Crystal	Space group	Theory	Remark	Highest zone-center phonon frequency [cm-1]	measured
orthorhombic Sr₂Ge	Pnma	DFT-r2SCAN	without LO-TO splitting	154	-
GeS₂	I-42d	DFT-r2SCAN	without LO-TO splitting	404	-
Cu₂GeO₃	Imm2	DFT-r2SCAN	has imaginary modes; without LO-TO splitting	724	-
TlCu₂O₂	Imma	DFT-r2SCAN	without LO-TO splitting	620	-
Nd₃BeCrS₇	P6₃	DFT-r2SCAN	without LO-TO splitting	533	-
FeSO₃	Pnma	r2SCAN+U	without LO-TO splitting	968	-
α-Bi₂Se₃	-	r2SCAN+rVV10	without LO-TO splitting	183	highest zone-centre phonon = 172 cm⁻¹ (rhombohedral alpha, single crystal, Raman spectroscopy)
ThSiO4	I41/amd	DFT-r2SCAN	without LO-TO splitting	921	-